Simulation summary

Formula  Space group  Method  Volume [Å³/atom]  observed
TbFeO$_{3}$  Pnma  PBE+U  11.7  volume = 11.39 Å³/atom (diffraction)
Mg$_{3}$Sb$_{2}$  P$\bar{3}$m1  LAK  26.9  volume = 26.18 Å³/atom (diffraction)
NbCo$_{3}$  P6$_{3}$mc  revPBE  12.6  -
A15 Nb$_{3}$Sn  -  r²SCAN  18.6  volume = 18.64 Å³/atom (diffraction)
SrHI$_{3}$O$_{9}$  P2$_{1}$/c  LDA  13.5  -
Ni$_{2}$HfGa  Fm$\bar{3}$m  HSE06+D3  13.2  volume = 13.81 Å³/atom (diffraction)
C15 Laves phase CeIr$_{2}$  -  optB88-vdW  18.5  -
Pd2ZrIn  Fm-3m  r2SCAN+D4  17.7  -
Na3Si17  Fd-3m  BLYP  21.1  -
rock salt ThS  -  HSE06  23.0  volume = 22.80 Å³/atom (diffraction)
Zr5Ge3  P63/mcm  GGA-PBE  20.0  -
AlBr$_{3}$  P2$_{1}$/c  r2SCAN+D3  32.7  volume = 34.16 Å³/atom (293 K, diffraction)
β-NaFeO2-type LiGaS$_{2}$  -  vdW-DF-cx  20.1  volume = 19.90 Å³/atom (diffraction)
orthorhombic I  Cmce  r2SCAN+D3  41.6  volume = 41.15 Å³/atom (100 K, diffraction)
FeAl  Pm-3m  rVV10  12.0  volume = 12.32 Å³/atom (diffraction)
Cs2SO4  Pnma  PET-OMat (a learned potential that was trained on PBE), at its own relaxed structure and not DFT's  21.3  volume = 20.00 Å³/atom (diffraction)
LiSrBO$_{3}$  P2$_{1}$/c  rev-vdW-DF2  11.8  volume = 11.64 Å³/atom (diffraction)
calcite-type manganous carbonate  -  optB86b-vdW  10.2  volume = 10.32 Å³/atom (diffraction)
KFeO$_{2}$  Pbca  rev-vdW-DF2  15.3  volume = 15.55 Å³/atom (diffraction)
tetragonal spinel Mn$_{3}$O$_{4}$  -  revPBE  11.7  volume = 11.16 Å³/atom (diffraction)
hexagonal GeO$_{2}$  -  vdW-DF2  14.6  volume = 13.53 Å³/atom (diffraction)
Ti$_{2}$CS  P6$_{3}$/mmc  SCAN  12.4  volume = 12.49 Å³/atom (diffraction)
CsCuS$_{6}$  P$\bar{1}$  r2SCAN+D3  24.9  volume = 25.24 Å³/atom (diffraction)
frankdicksonite (BaF$_{2}$)  -  r2SCANh  19.7  volume = 19.86 Å³/atom (diffraction)